PbSi5 in P3m1, (11-20) surface, 8.0 Å film by GGA-PBEsol => avg. NN distance r$_{NN}$ 2.384 Å, film thickness (nucleus to nucleus) 7.399 Å, minimum atomic pair distance r$_{min}$ 2.301 Å
2-MnP$_{4}$ by r²SCAN (remark: doubtful: it includes the strain energy of another functional's geometry) => formation energy -0.35 eV atom⁻¹
Mo2Ga5 in P4/mbm, (100) surface, 13.7 Å film by LDA (remark: doubtful: it includes the strain energy of another functional's geometry) => specific surface energy 1.83 J m⁻²
Ba$_{2}$S$_{3}$ in I4$_{1}$md, #109, Y-on-Ba substitution (5-fold site), 25% Y doping by HSE06 (remark: doubtful) => calculated width of the largest electronic gap close to E$_{F}$ 0.632 eV, net spin magnetization integrated over the cell 0.333 μB, maximum local spin moment 0.113 μB
AlGaCu(110) slab in F$\bar{4}$3m, #216, 12.2 Å slab by PBE+D4 (remark: doubtful) => DOS near E$_{F}$ (about ±0.2 eV) 0.324 states/eV per atom
Nb$_{2}$CO in R$\bar{3}$m, #166, neutral C vacancy, 28-atom supercell, referenced to the pure elements by GGA-PBEsol => defect formation enthalpy ΔH$_{f}$ 0.88 eV
Fe2Co in Fmmm, (100) surface, 7.0 Å film by LDA => net magnetization 2.33 μ_B/atom
WMoSSe3 in Pmn21, sheet, 3 layers by PBE+D3(BJ) (remark: doubtful) => CBM depth below vacuum 3.67 eV
ordered GaTe$_{0.5}$Se$_{0.5}$ in P6$_{3}$mc, #186, two-dimensional (2D) nanosheet, 3-layer stack by HSE06@PBE (remark: doubtful) => VBM depth below vacuum 5.79 eV
InTe in R3m, #160 by RPBE+D3 => calculated E$_{gap}$ 0.26 eV [experiment: InTe (I4/mcm): band gap = 0.22 eV (polycrystal, optical absorption)]
In$_{2}$Cu$_{3}$ScO$_{6}$(010) slab in C2/m, #12, 14.8 Å slab by GGA-PBEsol => VBM depth below vacuum 4.39 eV
ordered SnS$_{1.5}$Se$_{0.5}$ in Cm, #8 by PBE0@PBE => calculated E$_{gap}$ 2.42 eV
bcc In, substitutional Pb atom, site fraction 1/32 by vdW-DF-cx (remark: doubtful) => DOS near E$_{F}$ (about ±0.4 eV) 0.567 states/eV per atom
LiNbO3-type TiMgO$_{3}$ by MACE-MPA-0 (machine-learned potential) => formation energy -3.09 eV atom⁻¹ [experiment: TiMgO3 (geikielite, R-3): formation enthalpy = -375.8 kcal/mol]
CdSnS3 in R3m by LDA (remark: doubtful: it includes the strain energy of another functional's geometry) => formation energy -0.41 eV atom⁻¹
Th$_{4}$As$_{3}$PTe$_{4}$ in I$\bar{4}$2m, #121 by r²SCAN => calculated E$_{gap}$ 0.00 eV